Simulation summary

Experimentally, NaBa2Cu3S5 (C2/m) has a volume of 21.35 Å³/atom (293 K, diffraction). At the BEEF-vdW level, NaBa2Cu3S5 (C2/m) shows a volume of 22 Å^3/atom.